Simulation summary

At the r²SCAN+rVV10 level, K₂SbO₂(PO₄) in Pnma, no. 62 (window: 120 400) shows a Raman shift of the strongest line from 120 to 400 cm⁻¹ of 267 1/cm, a dS/dΩ of the strongest Raman line within 120–400 cm⁻¹ of 33.8 10⁻⁹ per cm and steradian, a total Raman scattering efficiency in the 120–400 cm⁻¹ range (excluding LO modes) of 69.8 10⁻⁹ per cm and steradian, an area of the most intense Raman band in the 120–400 cm⁻¹ range as a percentage of the full-spectrum area of 13 % and a highest zone-centre vibrational wavenumber excluding the longitudinal-optical (LO) shift of 1214 1/cm.
According to r2SCAN, Sr4Cl5F3 in Pm has a formation energy per atom of -3.36 eV atom⁻¹.
At the r2SCAN level, Sc2Cr3O12 in Pbcn shows an average volume per atom of 13.5 A^3/atom.
According to r²SCAN+rVV10, Na₃Pb₂Cl₇ in Cm, no. 8 has a formation energy per atom of -1.79 eV atom⁻¹.
At the r2SCAN level, Li2GeWO6 in P312 shows a theoretical direct band gap of 2.88 eV.
At the r2SCAN level, cubic barium titanium oxide shows a magnetization M of 0.00 Bohr magnetons per atom.
At the anisotropic Eliashberg theory in PBEsol level, Li₂PdAl in F4̄3m, no. 216 shows an anisotropic Eliashberg Tc of 0.1 K.
According to r²SCAN, from the Fermi surface, MoMnRh2 in I4/mmm has an average Drude plasma frequency of 4.53 eV.
At the r2SCAN level, the neutral point defect V_{Ag} in chalcopyrite AGS (Ag-rich) shows a formation enthalpy of 1.03 eV.
According to r²SCAN+D4, Al₃AsO₆ in P3̄, no. 147 has a density ρ of 4.02 g cm⁻³ and a formation energy with respect to competing phases of 17 meV per atom.
Experiment gives Ca3WO6 (P21/c) a band gap of 3.6 eV (powder, diffuse reflectance). According to DD-r²SCANH with spin-orbit coupling, double perovskite tricalcium tungstate has a theoretical bandgap of 5.65 eV.
According to r2SCAN, AgHgTeBr in Pbam, no. 55 has a minimum direct band gap in r2SCAN (starting point of the model) of 1.30 eV.
At the r2SCAN level, TbTaRu₂ in Fm3̄m, no. 225 shows a density ρ of 13.01 g cm⁻³, a formation energy with respect to competing phases of 90 meV per atom and a density of states at the Fermi level of 0.17 per eV per atom.
At the r²SCAN+rVV10 level, KGaHF₃ in P4bm, no. 100 shows a magnetization M of 0.00 Bohr magnetons per atom.
In experiments on Ag4SeS (aguilarite, P21/c), the density is 7.6 g/cm³. According to HSE06, Ag4SeS in Amm2 has a theoretical direct band gap of 1.65 eV, a density ρ of 6.40 g cm⁻³ and a formation energy with respect to competing phases of 7 meV per atom.
According to r²SCAN+rVV10, averaged at 300 K, ordered BiI₀.₇₅Br₀.₂₅ in Cm, no. 8 has an average hole effective mass of 0.81 m_e.